First-principles data

Sc3In (Pm-3m) | r²SCAN | DOS near EF (about ±0.2 eV) 1.784 states/eV per atom | mean Fermi speed 1.932 10⁵ m/s | intraband plasma frequency ωp (isotropic average) 3.298 eV | direction-averaged ρλ 11.02 10⁻¹⁶ Ω m²
β-Zr | PET-OMAD-S (machine-learned potential) | mean atomic volume 21.8 A^3/atom [experiment: volume 23.72 Å³/atom (diffraction)]
tetragonal BeLiP (P4/nmm) | PBEsol | a-axis lattice constant 3.584 Å | c 5.958 Å | mass density 2.037 g/cc | avg. NN distance rNN 2.331 Å [experiment: a = 3.617, c = 6.032 Å, density 1.98 g/cm³ (anti-PbFCl type)]
NbVB (P3m1), on the lattice of NbVC | AM05 | theoretical E_gap 0.00 eV
L12 Al3Sc (Pm-3m), at 5 GPa | r²SCAN (remark: without LO-TO splitting) | ω_max(Γ) 371 cm^-1
hexagonal close-packed Zn, under biaxial strain of +1.2% in the (0001) plane | PBEsol+D3(BJ) | c-axis resistivity scaling figure of merit (ρ0λ) 6.218 10⁻¹⁶ Ω m² | energy relative to the unstrained structure 1.684 meV atom⁻¹ | average in-plane stress (tensile positive) 2.002 GPa
tetragonal NbTaB2 (P4/mmm) | r²SCAN | mass density 10.10 g/cc | avg. NN distance rNN 2.299 Å | a-axis lattice constant 3.251 Å | c 4.597 Å | ⟨dNN⟩ (B site, 6-fold coordination) 2.299 Å
CaCo2Ge2 (I4/mmm) | PBEsol | mean atomic volume 15.7 A^3/atom